Simulation summary

CsCu2F3 (space group Immm)
functional: r2SCAN
volume: 16.8 Å³ per atom

Sc2ZnAl3 (space group Pmm2)
functional: r2SCAN
volume: 17.9 Å³ per atom

InGaNSb (space group Pmn21)
functional: r2SCAN+SOC
volume: 21.2 Å³ per atom

orthorhombic BaSi2
functional: PET-OMAD-S (machine-learned potential)
volume: 27.8 Å³ per atom
expt.: volume = 29.03 Å³/atom (diffraction)

HfSnPtSe3S3 (space group P1)
functional: rVV10
volume: 24.2 Å³ per atom

Sc2FeRu (space group P4/mmm)
functional: MS0
volume: 16.3 Å³ per atom

CaYIr4 (space group F-43m), +2% isotropic strain within the (001) plane
functional: HSE06
volume: 18.0 Å³ per atom

NiPt2B3 (space group C2/m)
functional: r2SCAN
volume: 10.6 Å³ per atom

InAl4NAs4 (space group R3m)
functional: MS2
volume: 21.2 Å³ per atom

8H-SiC, -1.5% [0001] uniaxial strain
functional: Vashishta (force field)
volume: 10.2 Å³ per atom
expt.: unstrained SiC (8-layer polytype, P63mc): volume = 10.34 Å³/atom (diffraction)

ordered Ga0.2Al0.8P0.4As0.6 (space group I-4m2), +1.5% [110] uniaxial strain
functional: r2SCAN
volume: 22.0 Å³ per atom

Ba4N2HI (space group R-3m)
functional: r2SCAN
volume: 27.9 Å³ per atom